Calculated properties

formula, symmetry, system, theory, remark, result, measured
hexagonal WC, "P-6m2, No. 187", -, PET-OMAD-S (machine-learned potential), without LO-TO splitting, highest zone-center phonon frequency 637 cm⁻¹, -
RuRh, Pm-3m, -, SevenNet-0 (machine-learned potential), -, formation energy 0.13 eV per atom, -
Al5P2As3, "R3m, No. 160", -, PBE+D3(BJ), -, mean electron effective mass 0.35 electron masses, -
ZnSnN2, Ima2, -, PBE, -, volume 14.0 Å³ per atom, -
MoReS4, "Pm, No. 6", uniaxially strained by -1% along [100], r²SCAN+D3(BJ), -, longest distance from S to its first shell of neighbours 2.439 Å; mean transverse strain 0.261 %, -
YSc3AlN5, "Cm, No. 8", -, PET-OMat-S (machine-learned potential), -, lowest optical phonon at the zone centre (negative if imaginary) 123.3 cm⁻¹, -
L12 ZrIr3, "Pm-3m, No. 221", +1% equibiaxial strain in (001), MACE-MPA-0 (machine-learned potential), -, "energy relative to the unstrained cell 4.204 meV/atom; mean in-plane stress, positive in tension 4.167 GPa", -
hexagonal diamond (C), -, -, r2SCAN, -, volume 5.7 Å³ per atom, volume = 5.66 Å³/atom (diffraction)
Ta3WO8, "Cmmm, No. 65", -, PET-OMAD-S (machine-learned potential), -, volume 11.5 Å³ per atom, -
W3Zr2N5, "R-3m, No. 166", at the lattice parameters of Nb3Zr2N5, PBEsol, -, density of states within about 0.2 eV of the Fermi level 0.477 states/eV per atom, -
LuSiGeNbO8, "I-4m2, No. 119", -, r2SCAN, -, hole mass (harmonic mean over directions) 4.541 m_e, -
K2CdHgCl6, "P4/mmm, No. 123", -, HSE06, -, calculated band gap 1.16 eV, -
S, P3121, -, revPBE+D3, -, calculated smallest direct gap 2.163 eV, -
Mg2GeZnO4, Amm2, -, MACE-MPA-0 (machine-learned potential), -, lowest optical phonon at the zone centre (negative if imaginary) -98.76 cm⁻¹, -
AlB3N3As, "P3m1, No. 156", at a pressure of 1 GPa, r²SCAN+D3(BJ), -, volume 10.8 Å³ per atom, -
CdHgZn2S4, "P3m1, No. 156", -, r2SCAN, -, volume 22.5 Å³ per atom, -